DFT results

When CaAl2SnO6 in R32 (at 15 GPa) is calculated with PBEsol, the average volume per atom is 9 Å³ per atom.
We ran r2SCAN on 2H-SiC in P63mc (remark: without LO-TO splitting) and found that its highest phonon wavenumber at q = 0 (without LO–TO splitting) is 847 cm-1. When SiC (3-layer polytype, F-43m) is measured, the highest zone-centre phonon is 795 cm⁻¹ (Raman).
We ran PBE on tetragonal MnNiZnSn in P4mm and found that its ΔH_f is 0.0 eV/atom.
When AgAsO2 in C2 (+0.5% uniaxial strain along [001]) is calculated with PBEsol, the average volume per atom is 16 Å³ per atom.
We ran WC on tetragonal LiAu3 in I4/mmm and found that its calculated electronic band gap is 0.0 eV.
We ran GLLB-SC on orthorhombic SnGeSi4 in C2221 and found that its CBM effective mass is 0.28 mₑ.
When HfWCSi in R3m (+1.6% biaxial strain in the (0001) plane) is calculated with r²SCAN+rVV10, the density of states N(E) averaged over approximately E_F ± 0.2 eV is 0.176 states/eV per atom and the mean carrier speed at the Fermi energy is 3.453 10⁵ m/s.
We ran MACE-MPA-0 (machine-learned potential) on orthorhombic TiHf2TaSi4 in Pmmm and found that its average volume per atom is 16 Å³ per atom.
We ran PBEsol on monoclinic PdNi3Ge2Si2 in Pm and found that its density of states N(E) averaged over approximately E_F ± 0.2 eV is 0.313 states/eV per atom.
When orthorhombic Fe2AgCo in Cmmm (on the lattice of Fe2RhCo) is calculated with LDA, the net magnetization is 1.7 Bohr magnetons per atom.
We ran HSE06@PBE on TlNa2AgO2 in I4mm and found that its calculated direct gap E_g,dir is 2.209 eV.
We ran rev-vdW-DF2 on tetragonal SnGeO2 in P4mm and found that its average volume per atom is 16 Å³ per atom.
We ran r2SCAN on cubic Mg3ZnO4 in Pm-3m (at 10 GPa) and found that its average volume per atom is 9 Å³ per atom.
We ran PET-OMat-S (machine-learned potential) on CdSnNSb in P3m1 and found that its polycrystalline shear modulus in the Voigt-Reuss-Hill approximation is 15.50 GPa, its polycrystalline Young's modulus (Hill) is 41.94 GPa, its C11 is 80.80 GPa, its C12 is 29.83 GPa, its C13 is 28.89 GPa and its C33 is 89.78 GPa.
We ran PBE+U on tetragonal LiCa2LaTi4O12 in I4/mmm (at 8 GPa) and found that its CBM effective mass is 0.61 mₑ.
We ran r2SCAN on enargite-type Cu3PS4 (remark: doubtful: it includes the strain energy of another functional's geometry) and found that its ΔH_f is -0.4 eV/atom.
When a two-dimensional (2D) nanosheet of CoNiBr4 (+2.25% biaxial strain in its plane) is calculated with LDA, the WF is 5.9 eV.
When alpha-Li3AlH6 is calculated with PBE, the harmonic average of the effective mass of holes over crystal directions is 1.048 mₑ.
When a sheet of WSSe (+3% uniaxial strain in its plane, at right angles to a shortest lattice vector) is calculated with revPBE (remark: doubtful), the harmonic average of the effective mass of holes over crystal directions is 0.416 mₑ.
When monoclinic TiPt7Si5Ge3 in Pm is calculated with LDA, the density of states N(E) averaged over approximately E_F ± 0.4 eV is 0.404 states/eV per atom.
We ran LDA on tetragonal Ca2SbVO6 in I4/m and found that its net magnetization is 0.2 Bohr magnetons per atom.
We ran PBE+U on tetragonal FeReVO6 in P42nm and found that its net magnetization is 0.0 Bohr magnetons per atom.
When a two-dimensional (2D) nanosheet of NbWS4 (+2% biaxial strain in its plane) is calculated with rSCAN, the density of states N(E) averaged over approximately E_F ± 0.2 eV is 0.380 states/eV per atom.
We ran GW (G₀W₀@PBE) on tetragonal HfTiO4 in P-4m2 and found that its calculated electronic band gap is 4.0 eV. Experimentally, HfTiO4 (orthorhombic, Pbcn) has an optical gap of 3.42 eV (film, annealed, indirect allowed transition, XPS Hf:Ti 0.38:0.62, optical absorption).